Calculated properties

When a neutral C vacancy (next to 1 Cr and 5 Nb) in Nb2WCrC2 in P4mm (24-atom cell, from the pure elements) is calculated with DFT-HSE06 (remark: doubtful: it includes the strain energy of another functional's geometry), the formation energy E_f is 1.0 eV.

We ran DFT-PBEsol on a neutral missing carbon atom (Va_{C}) (next to 2 Nb and 4 V) in V2TaNb2C5 in C2/m (supercell of 30 atoms) and found that its average outward movement of the atoms coordinating the defect site is 0.106 Å and its greatest distance moved by any host atom is 0.130 Å.

We ran MS0 on a 2D form of InSb3S6 in P2_1/m (2 monolayers) (remark: doubtful: the cells may differ in a second way, such as a distortion that only some of them made, so their differences needn't come from the stated change) and found that its E_vac − E_VBM is 5.5 eV.

When ordered In0.75Ga0.25As in Pm is calculated with PBE0+SOC, the calculated width of the largest electronic gap close to EF is 0.883 eV and the calculated HOMO-LUMO gap is 0.883 eV. When In0.75Ga0.25As (alloy, F-43m) is measured, the band gap is 0.57 eV (13 K, photoluminescence).

When ε-Ti2N is calculated with DFT-PBEsol, the average volume per atom is 12 Å³ per atom. Measurements on it find a volume of 12.37 Å³/atom (diffraction).

When a neutral missing nickel atom (v_{Ni}) in MoNiCu in P-6m2 (36-atom supercell, referenced to the pure elements) is calculated with MACE-MPA-0 (machine-learned potential), the formation energy E_f is 1.8 eV.

When a neutral Bi vacancy (site 2 of 2) in InBi4Se7 in P-3m1 (36-atom cell) is calculated with r²SCAN+D3(BJ) (remark: doubtful: the average over energy may be far from the value at the Fermi level itself, and can even change the other way), the density of electronic states g(E) within roughly 0.4 eV on either side of the Fermi level is 0.394 states/eV per atom.

We ran DFT-PBEsol on Ag substituting for Rh in WRh3 in P63/mmc (1 in 18) and found that its lattice parameter a is 5.456 Å, its c is 4.344 Å, its average bond length at the dopant site (12 nearest neighbors) is 2.734 Å and its per-atom volume change ΔV/V0 is 0.842 %.

We ran DFT-PBEsol on a neutral missing oxygen atom (v_{O}) (site 3 of 4) in La5Sn2O12 in C2/m (supercell of 38 atoms) and found that its average outward movement of the atoms coordinating the defect site is 0.246 Å and its greatest distance moved by any host atom is 0.367 Å.

When a neutral selenium self-interstitial (Se_{i}) in Hf2Se3 in P2_1/m (supercell of 30 atoms) is calculated with DFT-r2SCAN, the greatest distance moved by any host atom is 0.559 Å.

We ran DFT-PBEsol on neutral hydrogen in an interstitial position (H_{i}) in TiMo5Pt2 in P-4m2 (supercell of 32 atoms) and found that its density of electronic states g(E) within roughly 0.4 eV on either side of the Fermi level is 0.973 states/eV per atom.

When a neutral Ga vacancy in CuInGa4O8 in F-43m (28-atom cell) is calculated with DFT (LDA), the density of electronic states g(E) within roughly 0.4 eV on either side of the Fermi level is 0.461 states/eV per atom, the net spin magnetisation per cell is 0.023 Bohr magnetons and the maximum local spin moment is 0.016 Bohr magnetons.

We ran rVV10 on a neutral missing hafnium atom (v_{Hf}) in HfAt4 in P-1 (supercell of 30 atoms, under hafnium-rich conditions) and found that its formation energy E_f is 3.8 eV.

When the (010) surface of PbSnSSe in Cm (6.3 Å film) is calculated with DFT-r2SCAN, the CBM depth below vacuum is 4.1 eV.

We ran DFT-r2SCAN on tantalum incorporated on the titanium sublattice (Ta_{Ti}) in TiV3In2C2 in P3m1 (1/4 substitution) and found that its density of electronic states g(E) within roughly 0.4 eV on either side of the Fermi level is 0.595 states/eV per atom.

When MgHgZn6S4Se4 in Fmm2 is calculated with DFT-HSE06, the calculated Eg is 2.3 eV.

We ran CAM-B3LYP on antimony incorporated on the selenium sublattice (Sb_{Se}) in Ba3SeF3 in R-3 (1/4 substitution) and found that its calculated HOMO-LUMO gap is 2.633 eV, its net spin magnetisation per cell is 1 Bohr magnetons and its maximum local spin moment is 0.023 Bohr magnetons.

When MgTi4InN2 in P-6m2 is calculated with SevenNet-0 (machine-learned potential), the formation energy per atom is -1.1 eV per atom.

We ran sX-LDA on InGa5P3As3 in Pmm2 and found that its calculated width of the largest electronic gap close to EF is 1.332 eV and its calculated HOMO-LUMO gap is 1.332 eV.

When the (10-10) surface plane of Hf4CN3 in P-3m1 (13.6 Å thick layer) is calculated with DFT-r2SCAN, the mean nearest-neighbour (NN) spacing is 2.228 Å, the extent of the slab's atomic coordinates along the surface normal is 12.47 Å and the separation of the closest pair of atoms is 2.162 Å.

We ran DFT-HSE06 on the (11-20) surface plane of Rb2YScS4 in P-3m1 (5.9 Å thick layer) and found that its calculated Eg is 2.7 eV.

We ran r²SCAN+rVV10 on the (100) surface plane of GaSb in I-4m2 (13.6 Å thick layer) and found that its work function Φ is 4.4 eV. Measurements on GaSb (F-43m) find a work function of 4 eV (single crystal, (100) face, p-type).

When the (10-10) surface plane of Sc3Pd2Zn3 in P-62m (11.9 Å thick layer) is calculated with r²SCAN+D3(BJ), the density of electronic states g(E) within roughly 0.2 eV on either side of the Fermi level is 0.769 states/eV per atom.

We ran r²SCAN+D3(BJ) on a 2D form of HfSeTe in P-3m1 (5 monolayers) and found that its CBM depth below vacuum is 4.8 eV.